First-principles data

According to PET-OMat-S (machine-learned potential), WNb (Pm-3m, cubic) has an average volume per atom of 17.1 Å3/atom. According to LDA, La2GaGe (Fm-3m) has an average volume per atom of 24.7 Å3/atom. According to optB86b-vdW, Al₂CuNiZn₂Ti₂ (P-4m2, tetragonal) has an average volume per atom of 13.9 Å3/atom. According to WC, IrGe₂ (Fm-3m, cubic) has an average volume per atom of 17.3 Å3/atom. According to PET-OMAD-S (machine-learned potential), In₂P₂S₂Te₅Se (P1, triclinic) (uniaxial [010] strain of +1%) has an average volume per atom of 30.1 Å3/atom. According to PBEsol, Ga₂Ag₂GeO₆ (C2/m, monoclinic) (at a pressure of 9 GPa) has an average volume per atom of 11.6 Å3/atom. According to r²SCAN, ScAg₂NaCl₆ (R-3, rhombohedral) (uniaxial [1-100] strain of +2%) has an average volume per atom of 24.1 Å3/atom. According to PBEsol, VTiSi (P4/nmm, tetragonal) has an average volume per atom of 14.1 Å3/atom. According to PBEsol, TiHfNiAu (P4mm) has an average volume per atom of 16.0 Å3/atom. At the HISS level, Ga4Sb3P (P-43m) (-3% uniaxial strain along [111]) shows an average volume per atom of 25.5 Å3/atom. At the SCAN level, PdPtMg₂ (P4/mmm, tetragonal) shows an average volume per atom of 15.1 Å3/atom. At the PBEsol level, Zn₅CdMgO₇ (R3m, rhombohedral) shows an average volume per atom of 12.3 Å3/atom. According to optB86b-vdW, V3SnC2 (P63/mmc) has an average volume per atom of 11.8 Å3/atom. According to PET-OMat-S (machine-learned potential), D022 Pt₃V (I4/mmm, tetragonal) has an average volume per atom of 14.9 Å3/atom. Experiment gives it a volume of 14.58 Å³/atom (diffraction). According to PBEsol, Pt₄Rh₃Ru (P4/mmm, tetragonal) has an average volume per atom of 14.5 Å3/atom. At the rVV10 level, Sr₂SeBr₂ (C2/m, monoclinic) shows an average volume per atom of 34.2 Å3/atom. At the LDA level, KCsH₂I₄ (I422, tetragonal) shows an average volume per atom of 34.5 Å3/atom. According to r2SCAN+rVV10, Al₂Co₃Mo₃ (R32, rhombohedral) (at a pressure of 4 GPa) has an average volume per atom of 12.9 Å3/atom. At the HSE06 level, Fe₄SrBaP₂As₂ (Amm2, orthorhombic) shows an average volume per atom of 17.6 Å3/atom. At the LDA level, TaKO₂ (P6₃/mmc, hexagonal) shows an average volume per atom of 12.0 Å3/atom. According to PBEsol, A15 V3Pt (Pm-3n) (+2.4% biaxial strain in the (001) plane) has an average volume per atom of 13.9 Å3/atom. Measurements on unstrained V3Pt (Pm-3n) find a volume of 13.95 Å³/atom (diffraction). According to PET-OMat-S (machine-learned potential), Au₂Pd₂Sr₂SiGe₃ (C2, monoclinic) has an average volume per atom of 20.8 Å3/atom. At the r²SCAN level, SrBaLi₂Sb₂ (P-4m2, tetragonal) shows an average volume per atom of 36.3 Å3/atom. According to PET-MAD-S 1.6 (machine-learned potential), Pb₃SnCs₄Sb₄ (P3m1, trigonal) has an average volume per atom of 42.8 Å3/atom.